crystal	symmetry	functional	result	experimental value
MgNi$_2$Sb	Fm-3m	r2SCAN	magnetic moment 0.00 μ_B/atom	-
Zr$_3$AlN (010) surface	Cmcm	r2SCAN	specific surface energy 2.05 J m⁻²	-
Bi$_2$NiO$_6$	P-31m	r²SCAN+U	bulk modulus K 127 GPa	-
tetragonal AgInS$_2$	-	r²SCAN+rVV10	atomic volume 24.2 Å^3/atom	volume 24.16 Å³/atom (diffraction)